Simulation summary

crystal & space group & case & theory & calculated band gap [eV] & measured \\
\hline
K2CdGeS4 & C2 & - & SG4 & 2.31 & - \\
stannite-type Cu2HgSnS4 & - & - & optPBE-vdW & 0.00 & band gap = 0.9 eV (powder, diffuse reflectance) \\
trigonal Ta6CN2 & P-31m & - & HSE & 0.00 & - \\
trigonal TaWTi2C4 & P3m1 & on the lattice of TaWMo2C4 & HSE & 0.00 & - \\
monoclinic MgRuSi2O6 & C2/m & - & LDA & 0.67 & - \\
cubic ordered Mg0.75Zn0.25O & Pm-3m & -4.5% uniaxial strain along [111], other dimensions held & HSE & 4.46 & - \\
Sr2Mn2OSe2F2 & I4/mmm & - & LDA & 0.17 & - \\
InGa3P3Sb & R3m & - & HISS & 0.73 & - \\
trigonal Sc3InGa2N6 & P3m1 & on the lattice of Sc3InAl2N6 & HISS & 2.17 & - \\
hexagonal Ni2Co3Pd & P-6m2 & -1.5% biaxial strain in the (11-20) plane & HSE & 0.00 & - \\
Be2ZnSe3 & Cc & - & HISS & 3.87 & - \\
GaAl2As3 & I-4m2 & - & mBEEF & 1.81 & - \\